Within r2SCAN+rVV10, GeVAsO$_6$ [P312] is found to have a calculated band gap of 0.00 eV.
Within GGA-PBEsol, Cu3PS4 [Pmn21] (-1.5% biaxial strain in the (010) plane, other dimensions held) (remark: doubtful) is found to have an ε$_s$ of 11.2.
TiAu2Zn [P4/mmm] was studied in OFR2, where its average volume per atom equals 15.9 Å³ per atom.
TiNbZn$_6$ [P4/mmm] was studied in r²SCAN, where its E$_f$ equals -0.21 eV per atom.
SrCdSi [P63/mmc] was studied in optPBE-vdW, where its average volume per atom equals 27.0 Å³ per atom.
the indium gallium aluminum antimonide InGaAl2Sb4 [P3m1] was studied in r²SCAN, where its average volume per atom equals 30.7 Å³ per atom.
SnGe3SeTe3 [Pm] was studied in r2SCAN+rVV10, where its E$_f$ equals -0.10 eV per atom.
Within GGA-PBEsol, BaY$_2$O$_4$ [Fd$\bar{3}$m] is found to have a minimum optical phonon frequency ω$_{min}$ at the Γ point (imaginary modes negative) of 108.0 cm^-1, a one-third of the trace of the high-frequency dielectric tensor of 3.986, a direction-averaged lattice contribution to the thermal conductivity at 300 K of 8.920 W/m-K, an orientation-averaged phonon thermal conductivity at 300 K for isotopically pure material of 8.938 W/m-K, an isotropically averaged refractive index n(λ → ∞) of 1.996 and a birefringence Δn (n$_e$ − n$_o$) of 0.000. Experimentally, BaY2O4 (orthorhombic, Pnma) has a thermal conductivity of 3.1 W/(m K) (298 K).
Within RPA@r2SCAN, AlGa3N4 [Amm2] is found to have a mixing energy relative to GaN and AlN in the P42/mnm structure of 4.563 meV atom⁻¹.
V2MoPd [P4/nmm] was studied in GGA-PBEsol, where its C$_{33}$ equals 293.0 GPa, its C$_{44}$ equals 31.23 GPa, its VRH Poisson's ratio equals 0.389, its polycrystalline longitudinal sound velocity equals 5.636 km s⁻¹, its shear sound speed (polycrystalline) equals 2.402 km s⁻¹ and its θ$_D$^el equals 335.7 K.
MnIr [Cmmm] was studied in GGA-PBEsol (remark: not the ground state), where its average volume per atom equals 12.4 Å³ per atom. Experimentally, MnIr (P4/mmm) has a volume of 13.53 Å³/atom (diffraction).
Within HSE06+BSE, MgAl$_2$SiO$_6$ [R$\bar{3}$] is found to have an index of refraction at 589 nm (excitons included) of 1.789.
AlSbO$_4$ [P2$_1$] was studied in HSE, where its minimum optical phonon frequency ω$_{min}$ at the Γ point (imaginary modes negative) equals -38.10 cm^-1.
Within r²SCAN, AgCuAl2Te4 [I-42m] is found to have a hole eff. mass (directional harmonic avg.) of 0.288 m₀, a G$_{Hill}$ of 21.44 GPa, a Young's modulus (Voigt–Reuss–Hill average) of 56.64 GPa, a C$_{11}$ of 71.21 GPa and a C$_{12}$ of 45.27 GPa.
Within rVV10, CaNaSCl [R3m] (remark: doubtful) is found to have a hole eff. mass (directional harmonic avg.) of 1.293 m₀.
Within GGA-PBEsol, AlB2-type VB$_2$ is found to have a mean density of states in a window of roughly ±0.2 eV centred on E$_F$ of 0.398 states/eV per atom and a ⟨v$_F$⟩ of 4.985 10⁵ m/s.
Within GW (G₀W₀@r2SCAN), Ga5PAs4 [I-4m2] is found to have a calculated direct band gap of 1.737 eV. Measurements on Ga5PAs4 (alloy, F-43m) find a band gap of 1.62 eV (300 K).
Within r²SCAN, ScAgPdIn [I$\bar{4}$m2] (lattice parameters set to ScIrPdIn values) is found to have a minimum optical phonon frequency ω$_{min}$ at the Γ point (imaginary modes negative) of 109.4 cm^-1.
Ru$_2$CoAl$_4$ [R$\bar{3}$m] (-1% [11$\bar{2}$0] uniaxial strain) was studied in r²SCAN (remark: without LO-TO splitting), where its highest Γ-point phonon frequency equals 360 cm^-1.
Within GGA-PBEsol, Sn$_2$Pb$_3$Si$_3$ [Cmm2] (biaxially strained by -0.5% in the (001) plane) (remark: without LO-TO splitting) is found to have a highest Γ-point phonon frequency of 373 cm^-1.
CoSn$_2$ [Fm$\bar{3}$m] (biaxially strained by -0.5% in the (001) plane) was studied in HSE, where its minimum optical phonon frequency ω$_{min}$ at the Γ point (imaginary modes negative) equals 147.9 cm^-1.
Within GFN1-xTB (tight binding), NbV3C4 [Pm-3m] (remark: without LO-TO splitting) is found to have a highest Γ-point phonon frequency of 764 cm^-1.
YCuMnGe$_2$ [I$\bar{4}$m2] was studied in HSE (remark: without LO-TO splitting), where its highest Γ-point phonon frequency equals 258 cm^-1.
Within HSE, CrSn4 [Im-3m] is found to have a magnetic moment of 0.65 μ_B/atom.
AgBSe$_2$ [Cc] was studied in r²SCAN, where its minimum optical phonon frequency ω$_{min}$ at the Γ point (imaginary modes negative) equals 28.88 cm^-1.
Within LAK, PtNi$_3$Ge$_2$Si$_2$ [Amm2] is found to have a calculated band gap of 0.00 eV.
Within r²SCAN, Ba$_4$Mg$_2$Sb$_3$As [Cm] (remark: doubtful) is found to have an ε$_s$ of 15.5.
Cd3In2GaP3Se3 [Cm] (+1.6% biaxial strain in the (010) plane) was studied in HSE, where its average volume per atom equals 26.7 Å³ per atom.
Within mBEEF, HfSeTe [P3m1] (+3.6% [11$\bar{2}$0] uniaxial strain) is found to have a calculated band gap of 0.00 eV.
Zn5SeS3Te [Cm] was studied in r²SCAN, where its average volume per atom equals 21.8 Å³ per atom.
MgRuGa [Pmmm] was studied in r²SCAN, where its mean density of states in a window of roughly ±0.2 eV centred on E$_F$ equals 0.560 states/eV per atom and its ⟨v$_F$⟩ equals 4.783 10⁵ m/s.
InSn [I4$_1$/amd] was studied in HSE, where its average volume per atom equals 27.0 Å³ per atom.